RbPO2F2 (Pnma): theory against experiment

Volume. Calculations give 16.76 Å³/atom with r2SCAN and 17.43 Å³/atom with PBEsol. In the lab it is 17.12 Å³/atom (diffraction).